Computed values

At the r2SCAN+rVV10 level, Sn11As4 (F-43m) shows a mean atomic volume of 32.7 Å^3/atom.

At the r2SCAN meta-GGA level, ScTeSe (P-1, triclinic) shows a mean atomic volume of 26.2 Å^3/atom.

According to r2SCAN+U, Hg2WO4 (C2/c, monoclinic) has a mean atomic volume of 16.4 Å^3/atom.

At the r2SCANh level, MoO3 (P-1, triclinic) shows a mean atomic volume of 13.4 Å^3/atom. In experiments on MoO3 (Pnma), the volume is 12.69 Å³/atom (diffraction).